Computed values

crystal & symmetry & case & experiment & theory & remark & result \\
\hline
BIn₂N₄Y & I4/mmm, No. 139 & - & - & MACE-MPA-0 (machine-learned potential) & - & formation energy -0.04 eV/atom \\
boron antimonide (BSb) & - & isolated sheet & - & PET-MAD-S 1.6 (machine-learned potential) & - & lowest optical phonon at the zone centre (negative if imaginary) -179.2 cm⁻¹ \\
Ge₄SSnTe₄ & R3m, No. 160 & - & - & rVV10 & - & formation energy -0.21 eV/atom \\
LaCuOSe & P4/nmm & +1% biaxial strain in the (110) plane & unstrained LaCuOSe (P4/nmm): band gap 2.82 eV & DFT-PBEsol & - & theoretical band gap 1.35 eV \\
lonsdaleite (carbon) & - & -3% biaxial strain in the (10-10) plane & unstrained C (P63/mmc): a = 2.518, c = 4.178 Å (polycrystal, XRD); unstrained C (phase not stated): density 2.25 g/cm³ & DFT-PBE & - & lattice constant c 4.055 Å; density 3.702 g/cm³; mean distance to the nearest neighbour 1.509 Å; shortest distance from C to its first shell of neighbours 1.509 Å; longest distance from C to its first shell of neighbours 1.536 Å; strain normal to the (10-10) plane 0.305 % \\
chromium(III) nitride (CrN) & I4/mmm, No. 139 & -2.4% uniaxial strain along [110] & - & SevenNet-l3i5 (machine-learned potential) & - & energy relative to the unstrained cell 0.728 meV/atom; uniaxial stress, positive in tension -1.460 GPa \\
NaCl-type aluminium arsenide & - & - & AlAs (zincblende, F-43m): density 3.7 g/cm³ (298 K) & DFT-PBEsol & - & lattice constant a 5.256 Å; density 4.661 g/cm³; mean distance to the nearest neighbour 2.628 Å \\
InO₄Sb₃Se₂ & Amm2, No. 38 & at 16 GPa & - & DFT-PBEsol & - & longest distance from O to its first shell of neighbours 2.556 Å; change in volume -13.11 % \\
TiCoSi & P-62m & -1.5% uniaxial strain along [0001] & - & DFT-PBEsol & - & mean transverse strain 0.513 % \\
S₅Se₃Sn₄ & Cm, No. 8 & Cm order with 33% unlike pairs & - & PBE+D3(BJ) & - & formation energy -0.46 eV/atom \\
Mn₃Co₃GaGe (manganese cobalt gallium germanide) & P4mm, No. 99 & - & - & DFT-PBEsol & - & formation energy -0.08 eV/atom \\
RbHgMnF₆ (rubidium mercury manganese fluoride) & Imma, No. 74 & - & - & PBE+U & - & largest spin moment on one atom 3.830 μB \\
CaMn₂O₄ (calcium manganese oxide) & C2/c, No. 15 & - & CaMn2O4 (orthorhombic, Pbcm): ordered moment 3.6 μB (for Mn, 4.2 K) & HSEsol & - & theoretical smallest direct gap 3.764 eV; largest spin moment on one atom 3.721 μB \\
Ni3Cu3Sn2 & Amm2 & -1.2% biaxial strain in the (100) plane & - & MACE-MPA-0 (machine-learned potential) & - & energy relative to the unstrained cell 2.694 meV/atom; mean in-plane stress, positive in tension -2.714 GPa \\
PbSn₂Se₃ (lead tin selenide) & P-3m1, No. 164 & -4.5% uniaxial strain along [0001] & - & DFT-PBEsol & - & volume 26.6 Å³/atom \\
INaSiSr₂ & P4mm, No. 99 & - & - & DFT-PBEsol & - & lowest optical phonon at the zone centre (negative if imaginary) 42.22 cm⁻¹ \\
SrCu₂As₂ (strontium copper arsenide) & P-3m1, No. 164 & +1.2% biaxial strain in the (0001) plane & unstrained SrCu2As2 (I4/mmm): band gap 0 eV (metallic, no gap) & DFT-PBEsol & - & theoretical band gap 0.00 eV \\
CCrN₂Nb₂ & Immm, No. 71 & +3.6% biaxial strain in the (001) plane, other dimensions held & - & DFT-PBEsol & - & magnetic moment 0.37 μB/atom \\
BaK2S2 & P-3m1 & - & - & DFT-PBEsol & doubtful & hole mass (harmonic mean over directions) 2.474 m_e \\
BiTaC₂ (bismuth tantalum carbide) & R3m, No. 160 & - & - & PBEsol+D3(BJ)+SOC & - & volume 17.8 Å³/atom \\
CeNi2SiGe & I4mm & - & - & DFT-PBE & - & volume 16.1 Å³/atom \\
Fe3NiB4 & Imm2 & -1.2% biaxial strain in the (010) plane & - & SevenNet-l3i5 (machine-learned potential) & - & volume 7.9 Å³/atom \\
AlAs₂Ga₆InSb₆ & Imm2, No. 44 & -2.4% uniaxial strain along [010], other dimensions held & - & DFT-r2SCAN & - & energy relative to the unstrained cell 5.319 meV/atom; uniaxial stress, positive in tension -2.612 GPa \\
HfZrSe₄ (hafnium zirconium selenide) & P4/nbm, No. 125 & - & - & PET-MAD-S 1.6 (machine-learned potential) & - & volume 24.1 Å³/atom \\